Calculated properties

Crystal, Symmetry, System, Theory, Remark, Volume per atom [A^3/atom], experimental value
SrCdAg5, No. 119, -, PBEsol, -, 20.1, -
PdCu4Sb, No. 216, -, r²SCAN+SOC, -, 13.8, -
Ta3Mn3Ir3Al2Tl, No. 44, -, HSE06, -, 14.6, -
ordered MgPb2Se2.5Te0.5, No. 156, -, PET-OMat-S (machine-learned potential), -, 36.0, -
In3BiTa4O16, No. 1, -, HSE06, -, 12.5, -
HfRhPt, No. 44, -, PBEsol, -, 16.2, -
Pb5Se4Te, C2/m, +0.75% uniaxial strain along [001], HSE06, -, 30.4, -
HfTiIr2Ag2Ga2, P-4m2, -, SG4, -, 15.6, -
gamma-TaNO, -, -, BLYP, -, 14.1, volume 13.51 Å³/atom (diffraction)
CoSi, Pnma, -2.4% biaxial strain in the (001) plane, PBEsol, -, 11.0, -
Y3Ru2Au, P4/mmm, -, r2SCAN, -, 20.7, -
AlGa2N3, Imm2, -, PET-MAD-S 1.6+D3(BJ) (machine-learned potential), -, 11.0, -
C40 VSi2, P6222, +2.4% uniaxial strain along [11-20], PBEsol, -, 12.7, unstrained VSi2 (P6422): volume 12.82 Å³/atom (diffraction)
AgBr3, No. 166, -, PBEsol, -, 30.1, -
ZrAgCu4, No. 216, -, vdW-DF-C09, -, 13.6, -
V2Pt2S6TeSe, Cm, -, rVV10, -, 20.2, -
SrSn2S3, I4/mmm, -, PET-OMAD-S (machine-learned potential), -, 24.8, -
InAl6P4Sb3, Cm, -, PBEsol, -, 24.4, -
TaRuAs, No. 216, biaxially strained by +3% in the (111) plane, r2SCAN, -, 18.0, -
Ba2CuPdGe6, Amm2, -, HSE06, -, 21.5, -
Mg4Ag3PtSb4, P-43m, -, r2SCAN, -, 22.3, -
Na3HgF6, No. 146, pressurized to 4 GPa, HSE12s, -, 13.3, -
B2AsP, P3m1, 1 + 1 superlattice, GFN1-xTB (tight binding), -, 12.5, -
Sc3SnO, No. 221, -, r2SCAN, -, 17.4, -
Cd2Zn4S3Se3, No. 156, biaxially strained by +0.5% in the (10-10) plane, HSE06, -, 23.4, -
Pb4Sn2SeSTe4, Cm, -, r2SCAN, "doubtful: the cells may differ in a second way, such as a distortion that only some of them made, so their differences needn't come from the stated change", 32.3, -
tetragonal double perovskite Ba2YTaO6, -, -, r2SCAN, -, 15.1, -
Mg4HgZnO6, P-3m1, -, LDA, -, 9.8, -
PdAg3N, No. 221, -, r2SCAN, -, 15.3, -
RbPbI3, I4/mcm, -, PBEsol, -, 45.9, -
CsRbSF6, P3m1, -, OFR2, -, 16.6, -
CaCu2InS4, No. 121, -, r²SCAN+D3(BJ), -, 19.5, -